DFT results

Calculations on VMn5Al2Si10 [#5] with r2SCAN yield an energy of formation of -0.24 eV per atom.

Measurements on CuSbSe2 (Pnma) find a formation enthalpy of -98.4 kJ/mol, or -0.255 eV per atom (at 298 K, by electromotive force measurements). Calculations on příbramite (CuSbSe2) [Pnma] with r2SCAN+rVV10 yield an energy of formation of -0.16 eV per atom.

With r2SCANh, we obtain for LaBiTc2O10 [#1] an energy of formation of -1.84 eV per atom.

With r2SCAN, we obtain for ScZrN2 [R-3m] an energy of formation of -2.10 eV per atom.

With r2SCAN, we obtain for Li2Cu9NiGa4S16 [#111] an energy of formation of -0.61 eV per atom.

Calculations on Sc4BiS2 [#63] with r2SCAN yield an energy of formation of -1.49 eV per atom.

Measurements on Pb3O2Br2 (Pnma) find a formation enthalpy of -738.06 kJ/mol, or -1.0928 eV/atom. Calculations on Pb3O2Br2 [Pnma] with r2SCAN+rVV10 yield an energy of formation of -1.26 eV per atom.

With r2SCAN, we obtain for Sc4As3Te [#65] an energy of formation of -1.54 eV per atom.

Calculations on Li3Ti8Co8NiSn3Sb5 [#160] with r2SCAN+rVV10 yield an energy of formation of -0.48 eV per atom.

Calculations on VTe4 [#124] with r2SCAN+rVV10 yield an energy of formation of -0.24 eV per atom.

With r2SCAN, we obtain for Ca2ReAgH6 [#225] an energy of formation of -0.36 eV per atom.

With r2SCAN, we obtain for Zn2Pt3O8 [#160] an energy of formation of -0.88 eV per atom.

Calculations on Hg2SnSe4 [#82] with r2SCAN+rVV10 yield an energy of formation of -0.32 eV per atom.

Calculations on GaAlSb2 [#115] with r2SCAN+rVV10 yield an energy of formation of -0.22 eV per atom.

With r2SCAN, we obtain for MgBe3B2N2 [#160] an energy of formation of -0.78 eV per atom.

With r2SCAN, we obtain for PbHgO3 [R-3c] an energy of formation of -0.70 eV per atom.

Calculations on HgSi2O5 [#14] with r2SCAN yield an energy of formation of -2.33 eV per atom.

With r2SCAN, we obtain for SrCa3Sn4O12 [#6] an energy of formation of -2.49 eV per atom.

Calculations on SbBrF2 [#36] with r2SCAN+D4 yield an energy of formation of -1.86 eV per atom.

With r2SCAN, we obtain for CoNi5Si2 [#123] an energy of formation of -0.39 eV per atom.

With r2SCAN+rVV10, we obtain for stannite-type Cu2ZnSiTe4 an energy of formation of -0.21 eV per atom.

With r2SCAN, we obtain for Al5Rh(BO3)6 [#147] an energy of formation of -2.75 eV per atom.

With r2SCAN+rVV10, we obtain for InSiPSe [#186] an energy of formation of -0.27 eV per atom.

Calculations on MgGa2SiAs4 [#82] with r2SCAN+rVV10 yield an energy of formation of -0.39 eV per atom.

With r2SCAN, we obtain for AgScTe2 [#166] an energy of formation of -0.87 eV per atom.

With r2SCAN+U, we obtain for Li3LaF6 [#11] an energy of formation of -3.67 eV per atom.

With PBEsol, we obtain for Mg2Ni2H3 [#65] an energy of formation of -0.20 eV per atom.

Calculations on SrBi3 [#221] with r2SCAN+rVV10 yield an energy of formation of -0.51 eV per atom.

With r2SCAN+rVV10, we obtain for A-site-ordered quadruple perovskite PbHg3Ti4O12 [#204] an energy of formation of -2.27 eV per atom.

With r2SCAN, we obtain for La4Al3I6 [#162] an energy of formation of -1.33 eV per atom.

With r2SCAN+rVV10, we obtain for Li3LuAt6 [#5] an energy of formation of -1.19 eV per atom.

Calculations on Tm3Ni2TaO9 [#14] with r2SCAN+U yield an energy of formation of -3.15 eV per atom.